Computed values

crystal, space group, measured, theory, remark, E_form [eV per atom]
Sn3Ge8Si3, Cm, -, PBE, -, 0.1
hexagonal ditantalum nitride, P-31m, "formation enthalpy = -270.7 kJ/mol (298.15 K, combustion bomb calorimetry)", PBEsol, -, -1.1
InGa4As5, I-4, -, SevenNet-0 (machine-learned potential), -, -0.3
InAl2N2As, P3m1, -, PBEsol, -, -0.3
ScNb2VB4, Amm2, -, PBE, -, -0.7
In3GaPSbAs2, Pm, -, LDA, -, -0.2
spodumene (LiAlSi2O6), -, "formation enthalpy = -729.2 kcal/mol (α-spodumene, 298 K)", PBE, doubtful: it includes the strain energy of another functional's geometry, -2.7
Mg2ZnO3, P-3m1, -, r2SCAN, -, -2.5
HfSn2Se6, C2/m, -, PBE, doubtful: it includes the strain energy of another functional's geometry, -0.6
CoPtGeSi, Pmc2_1, -, LDA, doubtful: it includes the strain energy of another functional's geometry, -0.6
CuAl6, C2/m, -, MACE-MPA-0 (machine-learned potential), -, 0.0
RuIr, P-6m2, -, PBE, -, 0.0
PdNiGe2, Pmn21, -, SevenNet-0 (machine-learned potential), -, -0.3
Li9Ge4, P6_3/mmc, -, PET-OMat-S (machine-learned potential), -, -0.4
Ge5SiAsP5, Cm, -, SevenNet-l3i5 (machine-learned potential), doubtful: it includes the strain energy of another functional's geometry, 0.0
CdBiS2Br, C2/m, -, PBEsol, doubtful: it includes the strain energy of another functional's geometry, -0.7